PBE0 predicts that ScGa2AlN4 (No. 6) has a calculated smallest direct gap of 4.716 eV.
r²SCAN predicts that Sr3Al2Ge2 (No. 71) (-2.25% biaxial strain in the (100) plane, other dimensions held) has an average nearest-neighbour interatomic distance of 2.862 Å, a min. Sr–1NN distance of 3.264 Å and a longest Sr bond length in the first coordination shell of 3.557 Å.
rev-vdW-DF2 predicts that ruthenium tetroxide (No. 121) has a bulk modulus K of 12 GPa.
r²SCAN predicts that aluminum sulfide (No. 8) has a calculated smallest direct gap of 2.253 eV. Experimentally, Al2S3 (α, P61) has a band gap of 4.1 eV (300 K).
SCAN predicts that AlB2-type zirconium diboride (No. 191) has a volume of 10 Å^3/atom. Experiment gives ZrB2 (P6/mmm) a volume of 10.18 Å³/atom (diffraction).
HSE06 predicts that HgMg4SSe4 (No. 160) has a formation energy of -1.2 eV/atom.
r²SCAN gives U4Te3O4 (No. 139) (+1.5% uniaxial strain along [001]) a largest single-site spin moment (m_max) of 2.516 Bohr magnetons.
r²SCAN predicts that Ta5WCr4 (No. 123) has a DOS near E_F (about ±0.2 eV) of 0.992 states/eV per atom.
GGA-PBEsol gives MgAl2P2 (P63/mmc) a lowest zone-center optical phonon frequency (negative if imaginary) of 61.61 cm⁻¹.
HSE06 gives In2Ga3AlAs6 (No. 21) (+3% biaxial strain in the (001) plane, other dimensions held) an average nearest-neighbour interatomic distance of 2.543 Å, a min. Al–1NN distance of 2.513 Å and a longest Al bond length in the first coordination shell of 2.513 Å.
HSE06+D3 predicts that C18H10Cl2O2S2 (No. 2) (-1.5% uniaxial strain along [100]) has a volume of 11 Å^3/atom. In the lab, unstrained C18H10Cl2O2S2 (P-1) shows a volume of 11.20 Å³/atom (130 K, diffraction).
TASK predicts that AlGaNb2O8 (No. 8) has a calculated VBM–CBM gap of 4.4 eV.
r²SCAN gives Sc2PtAl4Ge2 (No. 139) a DOS near E_F (about ±0.2 eV) of 0.350 states/eV per atom.
PBEsol+D3(BJ) gives Cu2CdSiTe4 (No. 40) (+4.5% shear strain between [100] and [010]) a CBM effective mass of 0.08 mₑ.
GGA-PBEsol predicts that Zr6IrSb2 (No. 189) (+1.2% biaxial strain in the (0001) plane) has a calculated VBM–CBM gap of 0.0 eV.
GGA-PBEsol gives NaAs3O4I2 (No. 38) (at 2 GPa) a m_h* (harmonic average over directions) of 0.533 mₑ.